AlNiLi2O4 (C2/m), under biaxial strain of +1.5% in the (001) plane, other dimensions fixed by PBE -> density of states within about 0.2 eV of the Fermi energy 0.214 states/eV per atom, spin polarization near the Fermi level 99.99 %, maximum atom-resolved spin moment 0.772 μB
Sn3In5Ag3Sb (Amm2) by PET-OMat-S (machine-learned potential) (remark: doubtful: it relaxed to a cell whose proportions differ from the given one's by over 8%) -> minimum optical phonon frequency ω_min at the Γ point (imaginary modes negative) 22.44 cm^-1
B2 ZnAu, (001) biaxial strain, ε = -3.6% by SevenNet-0 (machine-learned potential) -> E_strain -1.688 meV per atom, average in-plane normal stress (+ tensile, − compressive) 0.239 GPa
GaY7N8 (P-6m2) by PET-OMAD-S (machine-learned potential) (remark: without LO-TO splitting) -> highest optical phonon frequency at Γ 718 cm^-1
α-Si3N4, (0001) biaxial strain, ε = +0.5% by PBE (remark: doubtful) -> orientationally averaged effective hole mass (harmonic average) 1.395 mₑ
SnZrHfBa3O9 (Amm2) by PBE -> theoretical bandgap energy 3.43 eV
WMoSe2Te2 (P-6m2), +1% biaxial strain in the (0001) plane by HSE06@PBE (remark: doubtful: the step to a band edge, which was taken from another method's bands, may not hold here) -> theoretical bandgap energy 1.14 eV
Co3ZnC (Pm-3m) by PBEsol -> density of states within about 0.2 eV of the Fermi energy 0.827 states/eV per atom, spin polarization near the Fermi level -47.70 %, maximum atom-resolved spin moment 0.336 μB
hexagonal GeSb4Te7 (P-3m1), -1% biaxial strain in the (0001) plane by rev-vdW-DF2 -> volume 31.3 Å³/atom
InBi (P4/nmm) by LDA -> incompressibility 42 GPa
B4AlSb5 (Imm2) by PBE -> density ρ 5.505 g/cm³, average nearest-neighbor distance ⟨d_NN⟩ 2.333 Å, lattice parameter along the a axis 3.844 Å, b lattice parameter 19.44 Å, lattice parameter c 5.482 Å, average B-site bond length (4 nearest neighbors) 2.319 Å
Ce2ZrO6 (Immm), +1% biaxial strain in the (100) plane by PBE -> lattice parameter along the a axis 3.763 Å, b lattice parameter 5.404 Å, lattice parameter c 11.42 Å, density ρ 6.687 g/cm³, average nearest-neighbor distance ⟨d_NN⟩ 2.274 Å, shortest bond length from Ce to its first coordination sphere 2.341 Å
MgGeO3 (C2/m), +1.5% biaxial strain in the (001) plane by PBE -> average electron effective mass 0.30 mₑ
NiCo2Ru3 (P-3m1) by r2SCAN -> density of states within about 0.2 eV of the Fermi energy 1.079 states/eV per atom, spin polarization near the Fermi level 26.09 %, maximum atom-resolved spin moment 1.897 μB
Mo4W2TaTi (R-3m) by EAM (force field) -> volume 16.2 Å³/atom
In3SbP2 (I-4m2), (110) biaxial strain, ε = -1% by WC (remark: without LO-TO splitting) -> highest optical phonon frequency at Γ 304 cm^-1; vs lab value: In3SbP2 (alloy, F-43m): highest zone-centre phonon = 295 cm⁻¹ (film, room-temperature Raman scattering)
ZnGeAs2 (P-4m2) by rSCAN (remark: doubtful: it includes the strain energy of another functional's geometry) -> E_form -0.20 eV atom⁻¹; vs lab value: ZnGeAs2 (I-42d): formation enthalpy = -73.2 kJ/mol, or -0.19 eV/atom
Ru2ScKO6 (P4/mmm) by r2SCAN -> density of states within about 0.2 eV of the Fermi energy 0.523 states/eV per atom
ZrNBr, atomically thin sheet by PBE -> conduction band minimum below the vacuum level 4.66 eV
Li3NaH8N4 (C2), at 3 gigapascals by r2SCAN (remark: without LO-TO splitting) -> highest optical phonon frequency at Γ 3516 cm^-1
SnSiO4 (F-43m) by HSE06+D3(BJ) -> theoretical lowest direct bandgap 4.854 eV
SnZrSr2O6 (P4/mmm), at 8 gigapascals by LDA -> incompressibility 209 GPa
Bi2Te2Se, atomically thin sheet, isotropic in-plane strain of +1% by HSE06@PBE -> ionization potential (IP) 5.77 eV
ZnCoFeSi (F-43m), at 6 gigapascals by PET-OMat-S (machine-learned potential) -> volume 11.6 Å³/atom